SmCuW2O8 (P-1): theory against experiment

### Volume
| source | value | notes |
|---|---|---|
| DFT (r2SCAN) | 12.96 Å³/atom | calculated |
| experiment | 12.82 Å³/atom | diffraction |